Computed values

Sr3Al2O6 [No. 8] | hybrid DFT (HSE06) | calculated energy band gap 5.01 eV [experiment: Sr3Al2O6 (Pa-3): band gap = 6.3 eV]
Bi10Se3 [No. 166] | hybrid DFT (HSE06) | calculated energy band gap 0.00 eV
Ac4As3S [Cmmm] | DFT (r2SCAN) | calculated energy band gap 0.00 eV
bixbyite In2O3 [No. 206] | hybrid DFT (HSE06) | calculated energy band gap 2.65 eV [experiment: band gap = 2.9 eV (bixbyite)]
SnSi3O8 [P3221] | G0W0 with spin-orbit coupling | calculated energy band gap 7.26 eV
Ac2S3 [No. 167] | hybrid DFT (HSE06) | calculated energy band gap 3.99 eV
MgGeP2 [No. 122] | DFT (r2SCAN) | calculated energy band gap 1.73 eV [experiment: MgGeP2 (sphalerite, F-43m): band gap = 2.0 eV]
AgAl3As2Te2 [P-4m2] | an optimally tuned hybrid with spin-orbit coupling | calculated energy band gap 1.83 eV
hafnon (HfSiO4) | an optimally tuned hybrid with spin-orbit coupling | calculated energy band gap 8.51 eV [experiment: HfSiO4 (amorphous): band gap = 6.0 eV]
Sr2YTaO6 [No. 87] | hybrid DFT (HSE06) | calculated energy band gap 5.49 eV [experiment: Sr2YTaO6 (P21/c): band gap = 4.7 eV (powder, diffuse reflectance)]
Cu2ZnSiSe3S [P1] | hybrid DFT (HSE06) | calculated energy band gap 2.15 eV
In8BiAs7 [No. 216] | hybrid DFT (HSE06) | calculated energy band gap 0.00 eV
ordered GeTe0.5S0.5 [No. 166] | hybrid DFT (HSE06) | calculated energy band gap 0.50 eV
stannite Ag2ZnSnTe4 | DFT (r2SCAN) | calculated energy band gap 0.00 eV
LaMgBi2 [P4/nmm] | DFT (PBEsol) | calculated energy band gap 0.00 eV
Rb2PaF7 [No. 15] | DFT (r2SCAN) | calculated energy band gap 4.68 eV
BiCuOSe [No. 129] | hybrid DFT (HSE06) | calculated energy band gap 1.13 eV [experiment: optical gap = 0.8 eV (at room temperature, by diffuse reflectance, on a powder)]
ordered Sn0.5Ge0.5O2 [No. 82] | DD-r2SCANH with spin-orbit coupling | calculated energy band gap 6.84 eV
Cu2ZnSiTe4 [No. 121] | HSE06+D3 | calculated energy band gap 1.17 eV [experiment: band gap = 1.47 eV (stannite, 300 K, direct)]
RbZnPO4 [No. 4] | hybrid DFT (HSE06) | calculated energy band gap 5.69 eV
MgZnSi2P4 [No. 82] | hybrid DFT (HSE06) | calculated energy band gap 1.99 eV
CuAlTe2 [I-42d] | B3LYP | calculated energy band gap 2.29 eV [experiment: band gap = 2.06 eV]
BiAlTeO6 [P312] | hybrid DFT (HSE06) | calculated energy band gap 3.99 eV
CaMoN3 [No. 12] | hybrid DFT (HSE06) | calculated energy band gap 1.75 eV
Ba2BiNbO6 [C2/m] | hybrid DFT (HSE06) | calculated energy band gap 3.05 eV [experiment: Ba2BiNbO6 (double perovskite, R-3): band gap = 2.8 eV (film, 300 K, UV-vis-NIR absorption)]
HfS3 [P21/m] | DD-r2SCANH with spin-orbit coupling | calculated energy band gap 2.25 eV [experiment: optical gap = 2.8 eV (ZrSe3 type, optical absorption)]
tetragonal scheelite BiVO4 | r2SCAN+rVV10 | calculated energy band gap 2.37 eV
K6MgTe4 [No. 186] | DD-r2SCANH with spin-orbit coupling | calculated energy band gap 3.50 eV
In2SiTe [I-42d] | hybrid DFT (HSE06) | calculated energy band gap 1.10 eV
Cu4TiTe4 [No. 121] | hybrid DFT (HSE06) | calculated energy band gap 1.57 eV
Sr2Cu2ZrS5 [No. 12] | hybrid DFT (HSE06) | calculated energy band gap 0.86 eV
2H-AgAlO2 | hybrid DFT (HSE06) | calculated energy band gap 2.88 eV [experiment: AgAlO2 (β, cristobalite type): band gap = 2.95 eV]